With HSE06, we obtain for ordered In0.75Ga0.25As (P-4m2, No. 115) (-0.75% equibiaxial strain in (110)) a computed band-gap energy of 0.57 eV. Experimentally, unstrained In0.75Ga0.25As (alloy, F-43m) has a band gap of 0.57 eV (12 K, band-to-band photoluminescence peak).

Calculations on SnAg2STe2 (P3m1, No. 156) with optB88-vdW yield a volume of 24.8 Å³/atom.

With r²SCAN, we obtain for AlZr3CN (P-3m1, No. 164) a volumetric mass density of 5.848 g/cm^3, a mean nearest-neighbour distance of 2.400 angstrom, an a of 3.292 angstrom, a cell length c of 19.77 angstrom and a d_avg (Zr site to first-shell neighbours) of 2.303 angstrom.

Calculations on ordered In0.5Al0.5P0.5Sb0.5 (P222_1, No. 17) (in the InAlAsSb lattice) with PBEsol yield a lowest optical phonon frequency at Γ (imaginary shown as negative) of 51.46 cm-1.